First-principles data

| Crystal | Symmetry | Theory | Atomic volume [Å³ per atom] | observed |
|---|---|---|---|---|
| TiTaGe | #139 | DFT-r2SCAN | 17 | - |
| Sr₂LaTaO₆ | #12 | MS0 | 15 | - |
| ScAl₂GaO₆ | #146 | SevenNet-0 (machine-learned potential) | 10 | - |
| Ba₃TcO₆ | #12 | DFT-PBEsol | 16 | - |
| CaIrP | #109 | SevenNet-l3i5 (machine-learned potential) | 20 | - |
| SiGe₈C | #8 | GFN1-xTB (tight binding) | 22 | - |
| Pt₂Ga₂Al | #164 | DFT-r2SCAN | 16 | - |
| Pu₂O₂S | #164 | DFT-PBEsol | 16 | volume = 18.13 Å³/atom (diffraction) |
| ReOF₂ | #12 | rVV10 | 14 | - |
| In8Ga | I4/mmm | DFT-PBEsol | 25 | - |
| Y6Cu6Te2Se | P-62m | PET-OMAD-S (machine-learned potential) | 22 | - |
| NbNi2Si2 | I4/mmm | DFT-r2SCAN | 13 | - |
| ReSeTe | #2 | MACE-MPA-0+D3(BJ) (machine-learned potential) | 22 | - |
| NbMoB | #11 | DFT-r2SCAN | 13 | - |
| CsLiTlBi | #160 | DFT-r2SCAN | 38 | - |
| Tl₂MnCl₂Br₄ | #139 | DFT-r2SCAN | 29 | - |